Benchmark for NaSbO3 (Fd-3m)

Volume
- expt.: 13.27 Å³/atom (diffraction)
- calculated, r2SCAN+rVV10: 13.41 Å³/atom
- calculated, PBEsol: 13.61 Å³/atom
- calculated, PBE: 14.02 Å³/atom
- calculated, r2SCAN: 13.5 Å³/atom

Lattice constant a
- expt.: 10.2 Å (pyrochlore type, poorly crystallized)
- calculated, PBE: 10.39 Å